- rock salt SnTe [No. 225]: PBEsol bulk modulus 48 GPa [measured: bulk modulus = 37.8 GPa (isotropic average of measured elastic constants)]